First-principles data

Calculations on MgLa2HfO6 (R-3, no. 148) (using the MgLa2GeO6 cell parameters) with r2SCAN+D3(BJ) yield a lowest zone-centre optic mode frequency (negative when imaginary) of -63.98 1/cm, an ε_∞ (isotropic average) of 4.522, an isotropically averaged refractive index n(λ → ∞) of 2.127 and a birefringence n_∥ − n_⊥ relative to the optic axis of -0.087.
With DFT (PBEsol), we obtain for Ca2InIO6 (R3) a lowest zone-centre optic mode frequency (negative when imaginary) of 77.56 1/cm.
With N12, we obtain for Ti6SeO5 (P-62m, no. 189) ((10-10) plane strained biaxially by +2%) a lowest zone-centre optic mode frequency (negative when imaginary) of 169.1 1/cm.
Calculations on PtPdIn (C2/m, no. 12) (shear strain of +3.6% between the [010] and [001] directions) with r2SCAN meta-GGA yield a lowest zone-centre optic mode frequency (negative when imaginary) of 68.70 1/cm.
Calculations on HfNb2TaC4 (P2/m, no. 10) with PET-OMat-S (machine-learned potential) yield a lowest zone-centre optic mode frequency (negative when imaginary) of 94.55 1/cm.
With DFT-LDA, we obtain for periclase (MgO) (shear strain of +3% between the [001] and [110] directions) a lowest zone-centre optic mode frequency (negative when imaginary) of 412.5 1/cm, an ε_∞ (isotropic average) of 3.100 and an isotropically averaged refractive index n(λ → ∞) of 1.761. Experiment gives unstrained MgO (periclase, Fm-3m) a refractive index of 1.735 (at 589 nm). Experiment gives unstrained MgO (rocksalt, Fm-3m) an electronic permittivity of 2.94.
Calculations on Rh2CdCu3 (Cmmm, no. 65) with DFT (PBEsol) yield a lowest zone-centre optic mode frequency (negative when imaginary) of 112.7 1/cm.
Calculations on wolframite-type MgMoO4 ((001) plane strained biaxially by -3.6%) with r2SCAN meta-GGA yield a lowest zone-centre optic mode frequency (negative when imaginary) of 110.5 1/cm, an ε_∞ (isotropic average) of 4.674 and an isotropically averaged refractive index n(λ → ∞) of 2.162. Experiment gives unstrained MgMoO4 (C2/m) a refractive index of 1.82 (powder, at 589 nm, least principal value, grain immersion in white light).